{"compound": "NiCrSrP2", "space_group": "No. 22", "method": "DFT-PBEsol", "average DOS within approximately ±0.4 eV of the Fermi level [states/eV per atom]": 0.648}
{"compound": "Ta4Nb4AsP7", "space_group": "Cm", "system": "neutral Nb vacancy (site 4 of 4), 32-atom cell", "method": "MS-PBEl", "average DOS within approximately ±0.4 eV of the Fermi level [states/eV per atom]": 0.365}
{"compound": "Al4Zn3PdCa2", "space_group": "No. 115", "system": "neutral vacancy on the aluminum sublattice (site 1 of 3), 30 atoms/cell", "method": "hybrid DFT (HSE06)", "average DOS within approximately ±0.4 eV of the Fermi level [states/eV per atom]": 0.415}
{"compound": "Bi2In2Cu", "space_group": "No. 15", "system": "cadmium-on-indium substitution, sublattice concentration 1/12", "method": "DFT-PBEsol", "average DOS within approximately ±0.4 eV of the Fermi level [states/eV per atom]": 0.392}
{"compound": "Ga4ZnPd3Sr2", "space_group": "No. 115", "method": "hybrid DFT (HSE06)", "average DOS within approximately ±0.4 eV of the Fermi level [states/eV per atom]": 0.432}
{"compound": "Co2B (dicobalt boride)", "space_group": "No. 140", "method": "DFT-PBEsol", "average DOS within approximately ±0.4 eV of the Fermi level [states/eV per atom]": 1.069, "DOS spin polarization near E_F [%]": -47.60, "maximum local spin moment [μ_B]": 0.928, "experiment": "ordered moment = 0.8 μB (tetragonal CuAl2-type, for Co)"}
{"compound": "RuCuNi6Co4", "space_group": "No. 139", "method": "DFT-PBEsol", "average DOS within approximately ±0.4 eV of the Fermi level [states/eV per atom]": 1.267, "DOS spin polarization near E_F [%]": -46.22, "maximum local spin moment [μ_B]": 1.715, "E_MCA (positive: easy axis, negative: easy plane) [meV/atom]": 0.015, "K_u [MJ/m³]": 0.221, "orbital part of the moment on the most strongly magnetic element [μ_B]": 0.079}
{"compound": "orthorhombic strontium molybdenum trioxide", "method": "DFT (LDA)", "average DOS within approximately ±0.4 eV of the Fermi level [states/eV per atom]": 0.366}
{"compound": "Sn5Te7", "space_group": "P-3m1", "system": "P substituting for Te (site 1 of 4), 1 in 21", "method": "rVV10", "average DOS within approximately ±0.4 eV of the Fermi level [states/eV per atom]": 0.579}
{"compound": "Rh2FeS4", "space_group": "No. 141", "system": "nickel-on-iron substitution, sublattice concentration 1/4", "method": "hybrid DFT (HSE06)", "average DOS within approximately ±0.4 eV of the Fermi level [states/eV per atom]": 0.315}
{"compound": "ZnPrCsTe3", "space_group": "No. 63", "system": "sulfur-on-tellurium substitution (6-fold site), with 16.7% sulfur", "method": "DFT-PBEsol", "average DOS within approximately ±0.4 eV of the Fermi level [states/eV per atom]": 0.950, "DOS spin polarization near E_F [%]": 99.77, "total spin magnetic moment of the cell [μ_B]": 4, "maximum local spin moment [μ_B]": 2.030}
{"compound": "ZnCaSr4", "space_group": "No. 123", "method": "HISS", "average DOS within approximately ±0.4 eV of the Fermi level [states/eV per atom]": 0.901}
{"compound": "SrRuIrGa2", "space_group": "I-4m2", "system": "neutral Ru-on-Ir antisite, 25-atom cell", "method": "DFT (r2SCAN)", "average DOS within approximately ±0.4 eV of the Fermi level [states/eV per atom]": 0.784}
{"compound": "Co2La4SiGe3", "space_group": "No. 8", "method": "DFT-PBEsol", "average DOS within approximately ±0.4 eV of the Fermi level [states/eV per atom]": 0.836, "mixing energy relative to La2CoGe2 and La2CoSi2 in the C2/m structure [meV/atom]": -8.340}
{"compound": "Al5In", "space_group": "No. 123", "system": "neutral indium antisite on the aluminum site (site 3 of 3), 54 atoms/cell", "method": "DFT (r2SCAN)", "remark": "doubtful", "average DOS within approximately ±0.4 eV of the Fermi level [states/eV per atom]": 0.369}
{"compound": "Fe2Mg", "space_group": "No. 227", "system": "neutral vacancy on the magnesium sublattice, 24 atoms/cell", "method": "GAM", "average DOS within approximately ±0.4 eV of the Fermi level [states/eV per atom]": 0.962, "DOS spin polarization near E_F [%]": -64.34, "total spin magnetic moment of the cell [μ_B]": 42.12, "maximum local spin moment [μ_B]": 2.765}
{"compound": "Bi4Ti3Ca", "space_group": "No. 69", "system": "zirconium-on-calcium substitution, sublattice concentration 1/4", "method": "DFT-PBEsol", "average DOS within approximately ±0.4 eV of the Fermi level [states/eV per atom]": 0.548}
{"compound": "ReMo2S5Te", "space_group": "No. 8", "system": "antimony-on-tellurium substitution, sublattice concentration 1/4", "method": "HSE06+D3(BJ)", "average DOS within approximately ±0.4 eV of the Fermi level [states/eV per atom]": 0.150}
{"compound": "AuAs2F12", "space_group": "No. 2", "system": "selenium-on-fluorine substitution (site 5 of 6), sublattice concentration 1/24", "method": "OFR2", "average DOS within approximately ±0.4 eV of the Fermi level [states/eV per atom]": 0.147}
{"compound": "Al3CuZr3Ge2", "space_group": "No. 189", "system": "neutral vacancy on the aluminum sublattice, 27 atoms/cell", "method": "rev-vdW-DF2", "average DOS within approximately ±0.4 eV of the Fermi level [states/eV per atom]": 0.526}
{"compound": "Sn2AlY", "space_group": "No. 123", "system": "neutral aluminum antisite on the tin site, 32 atoms/cell", "method": "OFR2", "average DOS within approximately ±0.4 eV of the Fermi level [states/eV per atom]": 0.473}
{"compound": "WNbSiC3", "space_group": "No. 8", "method": "BEEF-vdW", "average DOS within approximately ±0.4 eV of the Fermi level [states/eV per atom]": 0.420}
{"compound": "Pd4Hf4Te15Cl", "space_group": "No. 156", "method": "r²SCAN+rVV10+SOC", "average DOS within approximately ±0.4 eV of the Fermi level [states/eV per atom]": 0.371}
{"compound": "V2Nb", "space_group": "No. 227", "system": "neutral hydrogen in an interstitial position, 24 atoms/cell", "method": "HISS+SOC", "average DOS within approximately ±0.4 eV of the Fermi level [states/eV per atom]": 0.875}